DFT results

compound & space group & functional & result & measured \\
\hline
Ga2GeTe & I-42d & PET-OMat-S (machine-learned potential) & shear modulus (Hill average) 26.13 GPa; Young's modulus (Hill average) 64.60 GPa; elastic constant C11 65.02 GPa; elastic constant C12 29.60 GPa; elastic constant C13 28.15 GPa; elastic constant C33 65.40 GPa & - \\
A15 PtNb3 & - & MS0 & volume 17.0 Å³ per atom & volume = 16.96 Å³/atom (diffraction) \\